crystal	symmetry	system	functional	remark	result	lab value
HgBeF4	I41/amd	-	r²SCAN+rVV10	-	density 6.38 g/cm³; energy above competing phases 21 meV/atom; cohesive energy 3.93 eV/atom	-
TlMo2F7	Fm-3m	transition: Néel	r²SCAN+U fit to orders, mean field	-	mean-field Néel temperature by the fit to orders 340 K	-
LiNi3O3F	P4/mmm	-	r²SCAN+U	-	density 5.75 g/cm³	-
TlAg4CuSe3	P2	-	HSE06	-	calculated least direct gap 0.90 eV	-
Li3VS4	P-43m	-	r²SCAN	-	density 1.59 g/cm³; energy above competing phases -6 meV/atom; cohesive energy 3.91 eV/atom	-
Co2TiSi	Fm-3m	double counting: fixed, kelvin: 600	PBEsol+DMFT at 600 K with a fixed double counting, paramagnetic	-	paramagnet's gap by DMFT 0.0 eV; mass enhancement by DMFT 1.8; electronic heat capacity coefficient γ by DMFT, per formula unit 21.9 mJ/(mol K²); paramagnet's largest lasting local moment along one axis by DMFT 0.5 μB; largest instantaneous local moment along one axis by DMFT 1.57 μB	-
AgNi(SeO4)2	P-1	-	r²SCAN	-	calculated band gap 0.24 eV	-
Na5CrBr8	Cmmm	-	r²SCAN+rVV10	-	density 3.44 g/cm³; energy above competing phases 22 meV/atom; cohesive energy 3.09 eV/atom	-
cubic double perovskite Sr2CrOsO6	-	-	r²SCAN+U	-	largest atomic moment 2.27 μB; magnetisation 0.00 T; lead of parallel spins over the best other order -284.3 meV per magnetic atom	Sr2CrOsO6 (R-3): ordered moment 2.03 μB (for Cr, 2 K, neutron powder diffraction), saturation moment per atom 0.022 μB (polycrystal, 4.5 K, vibrating-sample magnetometry up to 35 T)
Rb2PbCrBr6	P-1	-	r²SCAN+rVV10	-	net magnetic moment 0.00 μB per atom	-
MoF3 (molybdenum(III) fluoride)	R-3c	-	r²SCAN	-	shear modulus 19 GPa; Young's modulus 44 GPa	-
Mg4Se3	P-43m	-	r²SCAN, averaged at 300 K	-	mean hole mass 0.50 mₑ	-
Na2ZrGe2O7	C2/c	-	r²SCAN	-	density 4.22 g/cm³; energy above competing phases -3 meV/atom; cohesive energy 5.34 eV/atom	-
Rb2TaIBr6	Fd-3m	-	r²SCAN	-	net magnetic moment 0.00 μB per atom	-
LiLu5Ti2O12	P21/c	-	r²SCANh	-	formation energy -3.60 eV per atom	-
Li2CeN2	P-3m1	-	r²SCAN	-	formation energy -1.12 eV per atom	-
tetragonal dimanganese boride	I4/mcm	-	r²SCAN	-	gain of a non-collinear order over the lowest collinear one 87.8 meV per magnetic atom; gain of a non-collinear order with the crystal held 79.1 meV per magnetic atom; gain of a non-coplanar order over the lowest flat or collinear one 0.0 meV per magnetic atom; gain of the lowest order found, collinear or not, over the try's own 87.8 meV per magnetic atom; angle between the nearest spins that lie on no one line 90 °; net moment per magnetic atom with spins free to turn 0.00 μB	-
ordered W0.5Mo0.5Te2	P-6m2	-	r²SCAN+rVV10	-	volume 25.8 Å³ per atom	-
CsMo2OBr5	P4/mmm	-	r²SCAN+U+rVV10	-	density 4.64 g/cm³; energy above competing phases 268 meV/atom	-
ScFeSi	Pnma	-	PBE	-	volume 14.7 Å³ per atom	-
PbCO3 (lead(II) carbonate)	R3m	-	r²SCAN	-	volume 13.2 Å³ per atom	PbCO3 (Pnma): volume 13.54 Å³/atom (diffraction)
MnSnO3(OH)	Pc	-	r²SCAN+rVV10	the magnetic order is undecided	largest atomic moment 3.30 μB; magnetisation 0.68 T; lead of parallel spins over the best other order -0.2 meV per magnetic atom	-
TaW2	C2/m	-	PBE	-	net magnetic moment 0.00 μB per atom	-
PH3Cl2	R3m	-	r²SCAN+D4	-	formation energy -0.46 eV per atom	-